First-principles data

| Compound | Symmetry | Method | Mean atomic volume [Å³/atom] | experimental value |
|---|---|---|---|---|
| δ-NW | P$\bar{6}$m2, hexagonal | PBE | 10 | volume = 10.23 Å³/atom (diffraction) |